DFT results

According to DFT-PBEsol, B20 manganese monosilicide has a volume of 11.2 Å3/atom. When it is measured, the volume is 11.82 Å³/atom (diffraction).

According to DFT-PBE, ordered Ta0.5Nb0.5P [P3m1] has a volume of 19.6 Å3/atom.

At the DFT-PBEsol level, ordered Ba0.5Sr0.5Zr0.5Ti0.5O3 [Pmm2] shows a volume of 13.4 Å3/atom.

According to PET-OMat-S (machine-learned potential), K3As (potassium arsenide) [Fm-3m] (+1% biaxial strain parallel to (110)) has a volume of 34.9 Å3/atom. Experiment gives unstrained K3As (P63/mmc) a volume of 36.99 Å³/atom (diffraction).

According to r2SCAN+rVV10, BO3PPb3 [P63/mmc] has a volume of 18.0 Å3/atom.

According to SevenNet-l3i5 (machine-learned potential), CoPtNi2Si4 (cobalt platinum nickel silicide) [Pm] (-2% biaxial strain parallel to (001)) has a volume of 12.6 Å3/atom.

According to optB88-vdW, AgCuF2 (silver copper fluoride) [P4/mmm] has a volume of 14.0 Å3/atom.

According to DFT (LDA), ordered Sn0.25Ge0.75 [P-3m1] (+0.8% biaxial strain parallel to (0001)) has a volume of 24.8 Å3/atom.

According to SCAN, PbVS3 [Pm-3m] has a volume of 20.0 Å3/atom.

According to vdW-DF, TiNbO4 (titanium niobium oxide) [Pmn21] has a volume of 11.7 Å3/atom.

According to DFT-PBEsol, Ni6In2BiSb (nickel indium bismuth antimonide) [Pmm2] has a volume of 15.6 Å3/atom.

According to PET-OMat-S (machine-learned potential), intermetallic Pd5Al3 [Pbam] (+3% biaxial strain parallel to (010)) has a volume of 15.1 Å3/atom.